crystal	space group	theory	result	measured
Rb2PbF6	P-3m1	r2SCAN	pressure derivative of the band gap 11.8 meV/GPa; calculated derivative of the band gap with respect to ln V -0.33 eV; calculated hydrostatic deformation potential of the lowest direct gap (dE/d ln V) -0.60 eV; bulk modulus −V(∂P/∂V) 27.6 GPa	-
cubic Rb2TiF6	-	r2SCAN	pressure derivative of the band gap 4.5 meV/GPa; calculated derivative of the band gap with respect to ln V -0.09 eV; calculated hydrostatic deformation potential of the lowest direct gap (dE/d ln V) -0.12 eV; bulk modulus −V(∂P/∂V) 19.4 GPa	-
LiAgO	I4/mmm	r2SCAN	pressure derivative of the band gap 22.1 meV/GPa; calculated derivative of the band gap with respect to ln V -1.59 eV; calculated hydrostatic deformation potential of the lowest direct gap (dE/d ln V) -2.16 eV; bulk modulus −V(∂P/∂V) 71.6 GPa	-
MgSn(SO4)3	R3c	r2SCAN	pressure derivative of the band gap 126 meV/GPa; calculated derivative of the band gap with respect to ln V -4.66 eV; calculated hydrostatic deformation potential of the lowest direct gap (dE/d ln V) -4.66 eV; bulk modulus −V(∂P/∂V) 37.0 GPa	-
C16H10AgClN4O6	P-1	r²SCAN+rVV10	pressure derivative of the band gap -109 meV/GPa; calculated derivative of the band gap with respect to ln V 1.79 eV; calculated hydrostatic deformation potential of the lowest direct gap (dE/d ln V) 1.78 eV; bulk modulus −V(∂P/∂V) 16.3 GPa	-
Ba2NbO3N	Cmcm	r2SCAN	pressure derivative of the band gap -6.1 meV/GPa; calculated derivative of the band gap with respect to ln V 0.69 eV; calculated hydrostatic deformation potential of the lowest direct gap (dE/d ln V) 0.69 eV; bulk modulus −V(∂P/∂V) 113 GPa	-
BaYCuTe2Se	Cmcm	r²SCAN+rVV10	pressure derivative of the band gap -53.4 meV/GPa; calculated derivative of the band gap with respect to ln V 2.56 eV; calculated hydrostatic deformation potential of the lowest direct gap (dE/d ln V) 0.72 eV; bulk modulus −V(∂P/∂V) 47.9 GPa	-
Sb2SeS2	C2/m	r²SCAN+rVV10	pressure derivative of the band gap -149 meV/GPa; calculated derivative of the band gap with respect to ln V 2.34 eV; calculated hydrostatic deformation potential of the lowest direct gap (dE/d ln V) 2.78 eV; bulk modulus −V(∂P/∂V) 15.7 GPa	-
BaBr2·2H2O	C2/c	r2SCAN	pressure derivative of the band gap 120 meV/GPa; calculated derivative of the band gap with respect to ln V -3.35 eV; calculated hydrostatic deformation potential of the lowest direct gap (dE/d ln V) -3.35 eV; bulk modulus −V(∂P/∂V) 27.9 GPa	-
C9H6FeO8	P-1	r²SCAN+rVV10	pressure derivative of the band gap 37.7 meV/GPa; calculated derivative of the band gap with respect to ln V -0.45 eV; calculated hydrostatic deformation potential of the lowest direct gap (dE/d ln V) -0.51 eV; bulk modulus −V(∂P/∂V) 11.8 GPa	-
Ca2MgAsP	Cmc2_1	r2SCAN	pressure derivative of the band gap -17.1 meV/GPa; calculated derivative of the band gap with respect to ln V 0.85 eV; calculated hydrostatic deformation potential of the lowest direct gap (dE/d ln V) 0.18 eV; bulk modulus −V(∂P/∂V) 49.9 GPa	-
SrBiSbO6	P-31c	r2SCAN	pressure derivative of the band gap 35.5 meV/GPa; calculated derivative of the band gap with respect to ln V -2.87 eV; calculated hydrostatic deformation potential of the lowest direct gap (dE/d ln V) -3.17 eV; bulk modulus −V(∂P/∂V) 80.9 GPa	-
Sr4MnTaO8	Cmmm	r²SCAN+U	pressure derivative of the band gap -14.5 meV/GPa; calculated derivative of the band gap with respect to ln V 1.85 eV; calculated hydrostatic deformation potential of the lowest direct gap (dE/d ln V) 1.85 eV; volume dependence of the magnetic moment, ∂ln m/∂ln V 0.16; bulk modulus −V(∂P/∂V) 128 GPa	-
Sr3SeS2	Immm	r²SCAN+rVV10	pressure derivative of the band gap -40.4 meV/GPa; calculated derivative of the band gap with respect to ln V 2.08 eV; calculated hydrostatic deformation potential of the lowest direct gap (dE/d ln V) 1.82 eV; bulk modulus −V(∂P/∂V) 51.5 GPa	-
Sr2BN2Br	R-3m	r2SCAN	pressure derivative of the band gap 60.1 meV/GPa; calculated derivative of the band gap with respect to ln V -2.94 eV; calculated hydrostatic deformation potential of the lowest direct gap (dE/d ln V) -3.97 eV; bulk modulus −V(∂P/∂V) 49.0 GPa	-
KMnP4O12	C2/m	r²SCAN+U	pressure derivative of the band gap 50.4 meV/GPa; calculated derivative of the band gap with respect to ln V -2.21 eV; calculated hydrostatic deformation potential of the lowest direct gap (dE/d ln V) -2.22 eV; volume dependence of the magnetic moment, ∂ln m/∂ln V 0.06; bulk modulus −V(∂P/∂V) 43.8 GPa	-
CaMnO(BO3)	Pnma	r²SCAN+U	pressure derivative of the band gap 3.9 meV/GPa; calculated derivative of the band gap with respect to ln V -0.46 eV; calculated hydrostatic deformation potential of the lowest direct gap (dE/d ln V) -1.15 eV; volume dependence of the magnetic moment, ∂ln m/∂ln V 0.14; bulk modulus −V(∂P/∂V) 116 GPa	-
orthorhombic LaBO3	-	r2SCAN	pressure derivative of the band gap 53.6 meV/GPa; calculated derivative of the band gap with respect to ln V -5.83 eV; calculated hydrostatic deformation potential of the lowest direct gap (dE/d ln V) -6.09 eV; bulk modulus −V(∂P/∂V) 109 GPa	-
SrBi2IrO6	P2_1/c	r2SCAN	pressure derivative of the band gap -37.7 meV/GPa; calculated derivative of the band gap with respect to ln V 2.81 eV; calculated hydrostatic deformation potential of the lowest direct gap (dE/d ln V) 2.55 eV; volume dependence of the magnetic moment, ∂ln m/∂ln V -0.05; bulk modulus −V(∂P/∂V) 74.4 GPa	-
Heusler Ru2TiSn	Fm-3m	r2SCAN	pressure derivative of the band gap 0.9 meV/GPa; calculated derivative of the band gap with respect to ln V -0.19 eV; calculated hydrostatic deformation potential of the lowest direct gap (dE/d ln V) -0.37 eV; bulk modulus −V(∂P/∂V) 225 GPa	-
2H-CuFeO2	-	r²SCAN+U	pressure derivative of the band gap -2.7 meV/GPa; calculated derivative of the band gap with respect to ln V 0.40 eV; calculated hydrostatic deformation potential of the lowest direct gap (dE/d ln V) 0.38 eV; volume dependence of the magnetic moment, ∂ln m/∂ln V 0.06; bulk modulus −V(∂P/∂V) 149 GPa	CuFeO2 (3-layer polytype, R-3m): bulk modulus 156 GPa (powder, high-pressure XRD to 10 GPa)
alpha-CsPbI3	Pm-3m	r²SCAN+rVV10	pressure derivative of the band gap -196 meV/GPa; calculated derivative of the band gap with respect to ln V 3.62 eV; calculated hydrostatic deformation potential of the lowest direct gap (dE/d ln V) 3.62 eV; bulk modulus −V(∂P/∂V) 18.5 GPa	CsPbI3 (orthorhombic Pnma): bulk modulus 27.7 GPa (298 K, synchrotron XRD)
PdP2	C2/c	r2SCAN	pressure derivative of the band gap -24.6 meV/GPa; calculated derivative of the band gap with respect to ln V 2.63 eV; calculated hydrostatic deformation potential of the lowest direct gap (dE/d ln V) 3.85 eV; bulk modulus −V(∂P/∂V) 107 GPa	-
ZnTeO4	Pnc2	r2SCAN	pressure derivative of the band gap 26.7 meV/GPa; calculated derivative of the band gap with respect to ln V -4.33 eV; calculated hydrostatic deformation potential of the lowest direct gap (dE/d ln V) -4.33 eV; bulk modulus −V(∂P/∂V) 162 GPa	-
C10H26IKN2O6	P-1	r²SCAN+rVV10	pressure derivative of the band gap -24.4 meV/GPa; calculated derivative of the band gap with respect to ln V 0.34 eV; bulk modulus −V(∂P/∂V) 14.0 GPa	-
C4H4O2	P-1	r²SCAN+rVV10	pressure derivative of the band gap -110 meV/GPa; calculated derivative of the band gap with respect to ln V 1.30 eV; calculated hydrostatic deformation potential of the lowest direct gap (dE/d ln V) 0.76 eV; bulk modulus −V(∂P/∂V) 11.8 GPa	-
Bi3InSe6	P2_1/m	r²SCAN+rVV10	pressure derivative of the band gap -86.7 meV/GPa; calculated derivative of the band gap with respect to ln V 2.52 eV; calculated hydrostatic deformation potential of the lowest direct gap (dE/d ln V) 2.34 eV; bulk modulus −V(∂P/∂V) 29.1 GPa	-
Ba5BiSbO2	P4/mmm	r²SCAN+rVV10	pressure derivative of the band gap -20.4 meV/GPa; calculated derivative of the band gap with respect to ln V 0.84 eV; calculated hydrostatic deformation potential of the lowest direct gap (dE/d ln V) 0.84 eV; bulk modulus −V(∂P/∂V) 41.1 GPa	-
CsCe2Br7	Pnma	r²SCAN+U	pressure derivative of the band gap -33.1 meV/GPa; calculated derivative of the band gap with respect to ln V 0.35 eV; calculated hydrostatic deformation potential of the lowest direct gap (dE/d ln V) 0.35 eV; volume dependence of the magnetic moment, ∂ln m/∂ln V 0.01; bulk modulus −V(∂P/∂V) 10.6 GPa	-
Li6BeZrF12	I4_1/amd	r2SCAN	pressure derivative of the band gap 8.1 meV/GPa; calculated derivative of the band gap with respect to ln V -0.52 eV; calculated hydrostatic deformation potential of the lowest direct gap (dE/d ln V) -0.53 eV; bulk modulus −V(∂P/∂V) 64.1 GPa	-
Ag3PSe4	Pmn2_1	r2SCAN	pressure derivative of the band gap 24.8 meV/GPa; calculated derivative of the band gap with respect to ln V -1.02 eV; calculated hydrostatic deformation potential of the lowest direct gap (dE/d ln V) -1.99 eV; bulk modulus −V(∂P/∂V) 41.1 GPa	-
C12H14N4	P-1	r²SCAN+rVV10	pressure derivative of the band gap -119 meV/GPa; calculated derivative of the band gap with respect to ln V 1.98 eV; calculated hydrostatic deformation potential of the lowest direct gap (dE/d ln V) 2.17 eV; bulk modulus −V(∂P/∂V) 16.7 GPa	-